Computed values

| formula | symmetry | functional | remark | result | experimental value |
|---|---|---|---|---|---|
| Fe2(SeO3)3 | P63/m | revPBE | - | site-resolved spin magnetic moment of Fe 3.68 μB | - |
| berthierite (FeSb2S4) | - | HSEsol | - | site-resolved spin magnetic moment of Fe 3.49 μB | - |
| ferberite (FeWO4) | - | vdW-DF3-opt2 | - | site-resolved spin magnetic moment of Fe 3.26 μB | ordered moment = 4.75 μB (for Fe, at 30 K, by neutron diffraction, on a powder) |
| FePS3 | C2/m | HSEsol | - | site-resolved spin magnetic moment of Fe 3.52 μB | ordered moment = 4.52 μB (monoclinic layered, single crystal, for Fe, 2 K, single-crystal neutron diffraction) |
| PbO-type FeSe | - | r²SCAN0 | - | site-resolved spin magnetic moment of Fe 3.45 μB | - |
| lead hexaferrite (PbFe12O19) | - | PBE+U | - | site-resolved spin magnetic moment of Fe 3.87 μB; site-resolved spin magnetic moment of O 0.38 μB | - |
| Y3Fe5O12 | Ia-3d | r²SCAN+D4 | - | site-resolved spin magnetic moment of Fe 3.83 μB | ordered moment = 3.75 μB (garnet, for Fe, octahedral (a) site, polarized neutron diffraction) |
| beta-NaFeO2 | - | PBEsol | - | site-resolved spin magnetic moment of Fe 3.14 μB | ordered moment = 4.2 μB (β, for Fe, 290 K) |
| orthorhombic YFeO3 | Pnma | revPBE | - | site-resolved spin magnetic moment of Fe 3.59 μB | - |
| o-Fe7C3 | Pnma | PBE | - | site-resolved spin magnetic moment of Fe 1.86 μB | - |
| spinel FeCr2S4 | Fd-3m | BLYP | - | site-resolved spin magnetic moment of Fe 3.04 μB; site-resolved spin magnetic moment of Cr 2.62 μB | ordered moment = 3.69 μB (for Fe, 4 K, neutron powder diffraction), ordered moment = 2.64 μB (cubic spinel, for Cr, 4 K, neutron powder diffraction) |
| FeOCl | Pmmn | r²SCANh | - | site-resolved spin magnetic moment of Fe 3.88 μB | - |
| K2FeGe3Se8 | P21 | RPBE | it relaxed far from the starting structure | site-resolved spin magnetic moment of Fe 3.22 μB | - |
| fct FePt | - | revTPSS | - | site-resolved spin magnetic moment of Fe 2.99 μB; site-resolved spin magnetic moment of Pt 0.37 μB | ordered moment = 2.8 μB (for Fe, by neutron diffraction, on a bulk sample) |
| Fe2SiO4 | Pnma | PBE+D3 | D3 may have made this false | site-resolved spin magnetic moment of Fe 3.37 μB | ordered moment = 4 μB (fayalite, for Fe, 10 K, M2 site, neutron diffraction) |
| B35 FeGe | - | vdW-DF2 | - | site-resolved spin magnetic moment of Fe 1.65 μB | ordered moment = 1.7 μB (hexagonal, for Fe, neutron diffraction) |
| orthoferrite SmFeO3 | - | r²SCAN+D3 | 4f moments left out | site-resolved spin magnetic moment of Fe 3.79 μB | ordered moment = 3.692 μB (single crystal, for Fe, single-crystal neutron diffraction at 300 K) |
| LuFeO3 orthoferrite | - | B3LYP | - | site-resolved spin magnetic moment of Fe 3.92 μB | LuFeO3 (P63cm): ordered moment = 2.84 μB (for Fe, 6 K, neutron diffraction) |
| FeGe(OH)6 | P1 | r²SCANh | - | site-resolved spin magnetic moment of Fe 3.51 μB | - |
| ε-FeSi | P213 | vdW-DF3-opt2 | - | site-resolved spin magnetic moment of Fe 0.00 μB | - |
| KFeO2 | Pbca | r²SCAN+D3 | - | site-resolved spin magnetic moment of Fe 3.49 μB | ordered moment = 3.91 μB (for Fe) |
| Fe2B2O5 | P-1 | vdW-DF3-opt2 | - | site-resolved spin magnetic moment of Fe 3.35 μB | - |
| CaFe4Sb12 | Im-3 | vdW-DF3-opt2 | - | site-resolved spin magnetic moment of Fe 0.56 μB | - |
| Ca2Fe2O5 | Pnma | B3LYP | - | site-resolved spin magnetic moment of Fe 3.88 μB | ordered moment = 4.5 μB (for Fe, 4.2 K) |
| spinel ZnFe2O4 | - | BLYP | - | site-resolved spin magnetic moment of Fe 3.61 μB; site-resolved spin magnetic moment of O 0.08 μB | ordered moment = 4 μB (spinel, for Fe, extrapolated to 0 K) |
| double perovskite Cs2NaFeCl6 | Fm-3m | revPBE | - | site-resolved spin magnetic moment of Fe 3.90 μB | ordered moment = 3.4 μB (for Fe, 1.5 K, neutron powder diffraction) |
| hematite (Fe2O3) | - | RPBE | - | site-resolved spin magnetic moment of Fe 3.43 μB | ordered moment = 4.9 μB (α, for Fe) |
| CuFeS2 | I-42d | rVV10 | - | site-resolved spin magnetic moment of Fe 2.89 μB | ordered moment = 3.8 μB (chalcopyrite, for Fe) |
| θ-Fe4Al13 | - | RPBE | - | site-resolved spin magnetic moment of Fe 0.00 μB | - |
| PbFeO(BO3) | Pnma | r2SCAN | - | site-resolved spin magnetic moment of Fe 3.83 μB | - |
| TbFeO3 | Pnma | r2SCAN | 4f moments left out | site-resolved spin magnetic moment of Fe 3.80 μB | ordered moment = 4.8 μB (for Fe, 1.5 K, neutron diffraction) |
| cubanite (CuFe2S3) | - | BEEF-vdW | - | site-resolved spin magnetic moment of Fe 2.98 μB | ordered moment = 3.2 μB (orthorhombic cubanite, single crystal, for Fe, neutron diffraction) |